Calculated properties

ScZrTaO$_{6}$ (scandium zirconium tantalum oxide) (P4$_{2}$nm), +2.25% shear strain between [001] and [110] | HSE06+BSE | E$_{b}$ (lowest direct exciton) 0.453 eV | n$_{BSE}$(589 nm) 2.287
La$_{6}$LuSe$_{8}$ (lanthanum lutetium selenide) (Fm$\bar{3}$m) | GGA-PBEsol | Poisson's ratio (Hill) 0.277 | polycrystalline longitudinal elastic wave velocity v$_{l}$ 4.210 km s⁻¹ | polycrystalline shear wave velocity 2.338 km s⁻¹ | Θ$_{D}$ (elastic) 253.8 K
intermetallic TaRuCoGa (P4/nmm) | HSE03 (remark: doubtful: it includes the strain energy of another functional's geometry) | total energy with respect to the F$\bar{4}$3m-ordered phase 111.7 meV per atom
Zn4SSe2Te (Pmm2), at 2 GPa | GGA-PBEsol (remark: doubtful) | polarization-averaged long-wavelength refractive index 2.761
InLaTeSe (Pm) | PET-MAD-S 1.6 (machine-learned potential) (remark: without LO-TO splitting) | highest Γ-point phonon frequency 177 cm⁻¹
Co7Cu (Fm-3m) | SevenNet-0 (machine-learned potential) | bulk modulus K 150 GPa
Pr$_{2}$CoCrO$_{6}$ (praseodymium cobalt chromium oxide) (R$\bar{3}$) | r²SCAN (remark: doubtful: the cell isn't fully relaxed) | volume per atom 11 Å^3/atom
2H-CuScO$_{2}$, +1.5% shear strain between [11-20] and [1-100] | CAM-B3LYP | calculated band gap E$_{g}$ 6.9 eV; vs measured: unstrained CuScO2 (phase not stated): optical gap 3.3 eV
GaCr$_{2}$C MAX phase | RPA@r²SCAN | E$_{form}$ -0.2 eV atom⁻¹
Y$_{2}$MnNi$_{4}$As$_{3}$ (yttrium manganese nickel arsenide) (P$\bar{4}$m2) | DFT-LDA | net magnetization 0.3 Bohr magnetons per atom
intermetallic CoPt$_{7}$ (Fm$\bar{3}$m) | PBEsol+SOC | DOS within ~0.2 eV of E$_{F}$ 1.543 states/eV per atom | largest local spin magnetic moment μ$_{spin}$ 2.037 μ_B | magnitude of the largest atomic orbital magnetic moment 0.043 μ_B
TiMo4 (C2/m), +1% biaxial strain in the (010) plane | r²SCAN | unit cell dimension a 13.01 angstrom | length of lattice vector b 4.384 angstrom | c-axis length 2.804 angstrom | theoretical density 9.050 g/cm3 | average nearest-neighbor distance 2.690 angstrom | minimum first-shell distance around Ti 2.731 angstrom
ordered Si$_{1.5}$Ge$_{0.5}$C (C222), at 6 GPa | DFT-LDA | DOS within ~0.4 eV of E$_{F}$ 0.108 states/eV per atom
CaRbSbCl$_{6}$ (P312) | GGA-PBEsol | electron effective mass 1.19 m0
intermetallic Ag$_{2}$Al (I4/mmm) | GGA-PBEsol | elastic stiffness constant C$_{44}$ 64.41 GPa
triclinic tetrathiafulvalene (C$_{6}$H$_{4}$S$_{4}$), at 1.5 GPa | HSE12 | calculated minimum direct band gap 2.807 eV | m$_{h}$* (harmonic average over directions) 1.848 m0
intermetallic RuPd$_{8}$ (I4/mmm) | DFT-LDA | net magnetization 0.2 Bohr magnetons per atom
Ti$_{2}$Si$_{2}$MoC$_{5}$ (P3m1), P3m1 order with 25% unlike pairs | HSE | calculated band gap E$_{g}$ 0.0 eV
intermetallic TiTa (Pmmn) | r²SCAN | Θ$_{D}$ (elastic) 263.7 K
KAgF$_{2}$ (potassium silver fluoride) (Pmma) | GGA-PBEsol | electron effective mass 0.44 m0
Be$_{5}$Hg$_{3}$S$_{7}$Se (P3m1) | PET-MAD-S 1.6 (machine-learned potential) | E$_{form}$ -0.7 eV atom⁻¹
Ni$_{9}$SbSn$_{2}$ (P4/mmm) | GGA-PBEsol | DOS within ~0.4 eV of E$_{F}$ 0.598 states/eV per atom
intermetallic Pt$_{5}$Cu$_{7}$ (Cm), -3% biaxial strain in the (001) plane | vdW-DF-C09 | DOS within ~0.4 eV of E$_{F}$ 0.598 states/eV per atom
MgCdZnSe$_{3}$ (magnesium cadmium zinc selenide) (P6$_{3}$mc), at 6 GPa | GLLB-SC | calculated minimum direct band gap 2.355 eV
CaLi$_{4}$Sb$_{2}$ (calcium lithium antimonide) (R$\bar{3}$m) | SevenNet-0 (machine-learned potential) | E$_{form}$ -0.8 eV atom⁻¹
intermetallic Ni$_{4}$CuAgIn$_{6}$ (P2/m), +2.4% uniaxial strain along [100] | r²SCAN | volume per atom 18 Å^3/atom
tetragonal U$_{3}$Si | mBEEF | volume per atom 18 Å^3/atom; vs measured: volume 19.77 Å³/atom (diffraction)
In$_{5}$BiS$_{9}$ (indium bismuth sulfide) (Cm) | r²SCAN+D3(BJ) | theoretical density 5.112 g/cm3 | average nearest-neighbor distance 2.556 angstrom | unit cell dimension a 6.739 angstrom | length of lattice vector b 11.43 angstrom | c-axis length 9.302 angstrom | conventional unit-cell parameter β 103.6 °
Mg2Ta3O8 (C2/m), on the lattice of Mg2V3O8 | vdW-DF2 (remark: doubtful: a missing or small moment may come from starting with too little spin, or none) | calculated band gap E$_{g}$ 0.0 eV
intermetallic FeCu$_{12}$In$_{3}$ (P4/mmm) | GGA-PBEsol | lowest zone-center optical phonon frequency (negative if imaginary) 59.97 cm⁻¹
Cs$_{2}$RbScF$_{6}$ (cesium rubidium scandium fluoride) (Fm$\bar{3}$m) | PET-MAD-S 1.6 (machine-learned potential) | E$_{form}$ -3.6 eV atom⁻¹
AuY$_{4}$AsSe$_{2}$ (P2/m), -0.8% uniaxial strain along [010] | GGA-PBEsol | DOS within ~0.2 eV of E$_{F}$ 0.505 states/eV per atom | energy relative to the unstrained structure 0.441 meV per atom | stress along the uniaxial loading direction (positive for tension) -0.666 GPa